cubic AlTi4Te8 (F-43m)
functional: r²SCAN+rVV10
mean Bader effective charge QB of Al: 1.96 e
mean Bader effective charge QB of Ti: 1.45 e
mean Bader effective charge QB of Te: -0.97 e

tetragonal NiPt5 (P4/mmm)
functional: DFT (r2SCAN)
volume-normalized absorption cross section of a small nanosphere in water (400–700 nm): 12 μm²/μm³
volume-normalized absorption cross section of a small nanosphere in water (700–1350 nm): 2.4 μm²/μm³

rhombohedral Y4MgAgZn2 (R-3m)
functional: DFT (r2SCAN)
imaginary part of the interband dielectric function at 0.5 eV: 61
imaginary part of the interband dielectric function at 0.75 eV: 28
imaginary part of the interband dielectric function at 1 eV: 19
imaginary part of the interband dielectric function at 1.25 eV: 16
imaginary part of the interband dielectric function at 1.5 eV: 17
imaginary part of the interband dielectric function at 2 eV: 16

Mo2NiP3 (C2/m)
functional: DFT (r2SCAN)
bulk modulus K: 199 GPa

orthorhombic Tl2SrThCl8 (Pmmm)
functional: r²SCAN+rVV10
E_f: -2.18 eV per atom

monoclinic Er2Mo2C3 (C2/m)
functional: DFT (r2SCAN)
wavelength of the dip in reflectivity: 400 nm
reflectivity at the bottom of the spectral dip: 34 %

tetragonal TiPd2Au (P4/mmm)
functional: DFT (r2SCAN)
imaginary part of the interband dielectric function at 0.5 eV: 13
imaginary part of the interband dielectric function at 0.75 eV: 23
imaginary part of the interband dielectric function at 1 eV: 20
imaginary part of the interband dielectric function at 1.25 eV: 22
imaginary part of the interband dielectric function at 1.5 eV: 24
imaginary part of the interband dielectric function at 2 eV: 30

tetragonal Ba2IrN (P4/mmm)
functional: r²SCAN+rVV10
average QTAIM atomic volume of Ba: 35.9 Å^3
average QTAIM atomic volume of Ir: 36.3 Å^3
average QTAIM atomic volume of N: 12.0 Å^3

monoclinic Y2Ga2Al (C2/m)
functional: DFT (r2SCAN)
mean Bader effective charge QB of Y: 1.50 e
mean Bader effective charge QB of Ga: -1.76 e
mean Bader effective charge QB of Al: 0.52 e

monoclinic LiFe(SO4)2 (P2_1)
functional: r²SCAN+U
total magnetic moment per atom: 0.00 μ_B/atom

tetragonal La2NiSb4 (P-4m2)
functional: r²SCAN+rVV10
bulk modulus K: 71 GPa

C12H22Se2Si2 (P-1)
functional: r²SCAN+rVV10
average QTAIM atomic volume of Si: 5.2 Å^3
average QTAIM atomic volume of C: 12.7 Å^3
average QTAIM atomic volume of H: 7.0 Å^3
average QTAIM atomic volume of Se: 37.2 Å^3

orthorhombic Sr2PtZn (Amm2)
functional: DFT (r2SCAN)
ρλ along the worst axis: 29.2 ×10⁻¹⁶ Ω m²

Yb(SeO3)F (P-1)
functional: DFT (r2SCAN)
total magnetic moment per atom: 0.00 μ_B/atom

orthorhombic La5RuZn2 (Pbam)
functional: DFT (r2SCAN)
real part of the dielectric constant at a wavelength of 633 nm: -4.8
imaginary part of the dielectric function at 633 nm: 21

monoclinic LiCeCuS3 (P2_1/m)
functional: r²SCAN shifted to the HSE06 gap
long-wavelength refractive index: 3.28
clamped-ion dielectric permittivity ε(∞): 10.8
589 nm refractive index: 2.81
birefringence in the long-wavelength limit: 0.542
birefringence Δn at 589 nm: 0.447
threshold energy for direct absorption of 1 per micrometer: 1.20 eV

monoclinic K3CaCe2O6 (C2/m)
functional: r²SCAN+U
elastic stiffness C46: 1.3 GPa

scheelite-type BaWO4 (I41/a)
functional: DFT (r2SCAN)
band-gap shift per unit pressure: -4.1 meV/GPa
computed band gap volume deformation potential: 0.26 eV
computed direct-gap volume deformation potential aV: -0.24 eV
bulk modulus (K): 62.9 GPa
experiment: pressure slope of the gap = 8.9 meV/GPa (scheelite, direct gap), bulk modulus = 57 GPa (scheelite, powder x-ray diffraction under pressure)

trigonal BiSeAt (P3m1)
functional: r²SCAN+rVV10
electron mass m* in the basal (ab) plane: 0.46 m_e
me* along c: 0.91 m_e

orthorhombic KInMo2O8 (Pnma)
functional: DFT (r2SCAN)
average QTAIM atomic volume of K: 20.7 Å^3
average QTAIM atomic volume of In: 11.4 Å^3
average QTAIM atomic volume of Mo: 10.9 Å^3
average QTAIM atomic volume of O: 16.9 Å^3

monoclinic Ir3Sn2Ge2 (C2/m)
functional: DFT (r2SCAN)
real part of the dielectric constant at a wavelength of 633 nm: 1.2
imaginary part of the dielectric function at 633 nm: 15

hexagonal La3AgAl3Si2 (P-62m)
functional: DFT (r2SCAN)
ρλ along the worst axis: 40.0 ×10⁻¹⁶ Ω m²

monoclinic C2H2N8O3Pb (C2/c)
functional: hybrid DFT (HSE06)
computed smallest valence-to-conduction band separation at the same k-point: 4.26 eV
bandgap calculated with spin–orbit coupling (SOC): 4.15 eV
computed direct band gap with SOC: 4.18 eV

monoclinic Sr2Au5Sn2 (C2/m)
functional: DFT (r2SCAN)
mean Bader effective charge QB of Sr: 1.44 e
mean Bader effective charge QB of Au: -0.78 e
mean Bader effective charge QB of Sn: 0.51 e